AgInGeTe3S (space group P1) by PBEsol → ρ 5.538 g/cm^3, average distance from each atom to its closest neighbor 2.479 Å, a 6.129 Å, lattice parameter b 6.216 Å, unit-cell parameter c 6.991 Å, average distance from S to its 3 nearest neighbors 2.423 Å
MgScPtZn (space group F-43m) by HSE06 → DOS near EF (about ±0.2 eV) 0.457 states/eV per atom, Fermi-surface average of vF 7.496 10⁵ m/s, G_VRH 43.11 GPa, VRH Young's modulus 113.2 GPa, second-order elastic constant C11 130.9 GPa, second-order elastic constant C12 86.27 GPa
Ru2Ti (space group Fd-3m) by TPSS → DOS near EF (about ±0.2 eV) 1.235 states/eV per atom
Cd2MgO3SZn (space group Pm), [010] axis strained by +1.6%, remaining dimensions unchanged by HSE12s → softest optical mode frequency at q = 0 (negative if unstable) 70.67 cm⁻¹
PtGe2 (platinum digermanide) (space group Fm-3m) by r²SCAN → softest optical mode frequency at q = 0 (negative if unstable) 162.4 cm⁻¹, electron mean free path at room temperature 6.495 nm
Ga3S2SeTe3Tl3 (space group P1), at 1 GPa by HSE06+D3(BJ) → theoretical lowest direct bandgap 0.880 eV
ScAl3N4 (space group P3m1), -0.5% biaxial strain in the (0001) plane by PBEsol (remark: without LO-TO splitting) → ω_max(Γ) 800 cm⁻¹
Ge7PbSn4 (space group P3m1) by PBEsol → volume 28.1 Å^3/atom
GeSi3 (space group I-42d), [100] axis strained uniaxially by +3% by GFN1-xTB (tight binding) → theoretical band gap 0.28 eV
Al2Cu3O6Sc (space group P-3m1) by PET-MAD-S 1.6 (machine-learned potential) → bulk elastic modulus 168 GPa
SeTeZn2 (space group R3m), (0001) plane strained biaxially by +2% by TASK → theoretical band gap 1.86 eV; vs measured: unstrained ZnSe0.5Te0.5 (alloy, F-43m): band gap = 2.3 eV
AlCdCuS3 (space group Cm), (001) plane strained biaxially by -1% by PBEsol → volume 19.9 Å^3/atom
Ta2NbCN2 (space group Pm) by PBEsol → bulk elastic modulus 303 GPa
CuGaC4P3N (space group R3m) by r²SCAN → static dielectric constant 3.9
BaCdCl6Sr (space group Imm2) by HSE06 → softest optical mode frequency at q = 0 (negative if unstable) -64.90 cm⁻¹
CrC (chromium monocarbide) (space group Fm-3m), (110) plane strained biaxially by +1.6% by r²SCAN+SOC → DOS near EF (about ±0.2 eV) 0.377 states/eV per atom, max. atomic spin moment ms 2.202 μ_B, maximum on-site orbital magnetic moment (absolute value) 0.020 μ_B
Ag2Al2La (space group I4/mmm), [110] axis strained by +3%, remaining dimensions unchanged by r²SCAN → DOS near EF (about ±0.2 eV) 0.549 states/eV per atom, energy difference ΔE with respect to the unstrained lattice 6.269 meV per atom, uniaxial normal stress (compression negative) 3.008 GPa
Au2MgMn2Sn (space group Imm2) by r²SCAN (remark: not the ground state) → net spin moment 1.42 μ_B/atom
Mg3Zr (space group P4/mmm) by PET-OMat-S (machine-learned potential) → volume 22.2 Å^3/atom
Pb5Se4Te (space group Immm) by r²SCAN (remark: without LO-TO splitting) → ω_max(Γ) 143 cm⁻¹
AlCo5In2 (space group I4/mmm) by HSE06 (remark: doubtful) → formation energy from the elements -0.13 eV per atom
AgAl (space group Cmcm) by r²SCAN → volume 16.7 Å^3/atom; vs measured: AgAl (R-3m): volume = 17.18 Å³/atom (diffraction)
SSn2Te3 (space group P-3m1) by optPBE-vdW → DOS near EF (about ±0.4 eV) 0.623 states/eV per atom
Ba3C4MgN8 (space group R-3m) by PBEsol → mean electronic dielectric constant ε∞ 3.438, mean long-wavelength refractive index 1.854, birefringence (ne − no) 0.402